Calculated properties

[r2SCAN+U] monoclinic V₃Cr₃Fe₂Li₄O₁₆ (Cm, No. 8): V/N = 9.9 Å^3/atom
[r²SCAN] trigonal Zn₆NiK₂ (P321, No. 150): V/N = 26.0 Å^3/atom
[r²SCAN] Y2Ge2O7 (C2/m): V/N = 14.1 Å^3/atom [measured: Y2Ge2O7 (P43212): volume 13.01 Å³/atom (295 K, diffraction)]
[r²SCAN] rhombohedral W₃Ti (R-3m, No. 166): V/N = 15.9 Å^3/atom
[r2SCAN+rVV10] rhombohedral Bi₃SbS₆ (R3, No. 146): V/N = 27.2 Å^3/atom
[r2SCAN+U] cubic Ni₂LiO₄ (P4₃32, No. 212): V/N = 9.3 Å^3/atom
[r²SCAN] tetragonal V₅Si₃: V/N = 13.0 Å^3/atom [measured: volume 13.21 Å³/atom (diffraction)]
[vdW-DF3-opt2] monoclinic HfTe₃ (P2₁/m, No. 11): V/N = 28.6 Å^3/atom
[r2SCAN+rVV10] rhombohedral Sc₄Ag₃LiS₈ (R-3m, No. 166): V/N = 18.8 Å^3/atom
[r²SCAN] tetragonal SrLiO (P4/nmm, No. 129): V/N = 18.2 Å^3/atom
[r²SCAN] NaYMgF6 (P3): V/N = 11.2 Å^3/atom
[r²SCAN] monoclinic Au₃HfSc₂ (P2₁/m, No. 11): V/N = 19.8 Å^3/atom
[r2SCAN+rVV10] orthorhombic Ba₃Sb (Cmcm, No. 63), NM calculation: V/N = 49.4 Å^3/atom
[r2SCAN+U] orthorhombic Cu₂GeO₃ (Cmc2₁, No. 36): V/N = 13.6 Å^3/atom
[HSE] LaTa7O19 (P1): V/N = 13.5 Å^3/atom
[r2SCAN+rVV10] cubic ZrPb₆Te₈ (Fm-3m, No. 225): V/N = 35.4 Å^3/atom